First-principles data

## TiHfC₂ [R-3m]
hybrid DFT (HSE06) results
theoretical E_g: 0.00 eV

## BiCuSeO [P4/nmm], +1.5% biaxial strain in the (001) plane
r2SCAN0 results
remark: doubtful
theoretical E_g: 1.95 eV
expt.: unstrained BiCuSeO (ZrCuSiAs type, P4/nmm): band gap = 0.8 eV

## Sn5GeSi3C3 [Cm], +2% biaxial strain in the (010) plane, other dimensions held
hybrid DFT (HSE06) results
theoretical E_g: 0.00 eV

## Ac2SeSCl2 [P-4m2]
hybrid DFT (HSE06) results
theoretical E_g: 4.40 eV

## ZrCr₂SiC₄ [P3m1]
hybrid DFT (HSE06) results
theoretical E_g: 0.00 eV

## K2MgC2O6 [R-3m]
revM11 results
theoretical E_g: 12.00 eV

## K₄IClBr₂ [I-4]
hybrid DFT (HSE06) results
theoretical E_g: 4.88 eV

## ZnCN₂ [I-42d]
hybrid DFT (HSE06) results
theoretical E_g: 4.85 eV
expt.: band gap = 4.32 eV (indirect gap)

## CoSn-type NiIn
DFT (LDA) results
theoretical E_g: 0.00 eV

## Mg₂Zn₃S₅ [R3m], +2.25% shear strain between [1-100] and [11-20]
hybrid DFT (HSE06) results
theoretical E_g: 3.46 eV

## Li₃VO₄ [I-42m]
TASK results
theoretical E_g: 4.85 eV
expt.: Li3VO4 (Pmn21): optical gap = 3.87 eV (single crystal, UV-visible transmission edge)

## Zr₃TaSi₄ [Pm]
hybrid DFT (HSE06) results
theoretical E_g: 0.00 eV

## Ga₆N₅P [P31m]
hybrid DFT (HSE06) results
theoretical E_g: 2.48 eV

## BaInSb [P3m1]
r2SCAN0 results
theoretical E_g: 1.30 eV

## Rb2ZrCl2I4 [C2/m], +1.5% biaxial strain in the (001) plane
DD-r2SCANH+SOC results
theoretical E_g: 4.10 eV

## Na₃Ag₂AuC₆ [C2/m]
DFT (r2SCAN) results
theoretical E_g: 1.23 eV

## SnSiO₄ [Cmmm]
MS2 results
theoretical E_g: 2.67 eV

## CsRbWF6 [P3m1]
hybrid DFT (HSE06) results
remark: doubtful
theoretical E_g: 1.32 eV

## AlNbO₄ [I4₁md], +1.5% shear strain between [001] and [100]
hybrid DFT (HSE06) results
theoretical E_g: 3.76 eV

## Ca₈CoPt [Fm-3m]
hybrid DFT (HSE06) results
theoretical E_g: 0.00 eV

## SrSnSe₂ [R-3m]
DFT (LDA) results
theoretical E_g: 0.94 eV

## Ca₂Ti₂SnSiO₁₀ [C2], +2.25% biaxial strain in the (010) plane
AM05+U results
theoretical E_g: 3.01 eV

## Ba₂CaS₃ [P-3m1]
GLLB-SC results
theoretical E_g: 4.33 eV

## Sr₃CaS₄ [Pm-3m]
DD-RSH-CAM results
theoretical E_g: 4.23 eV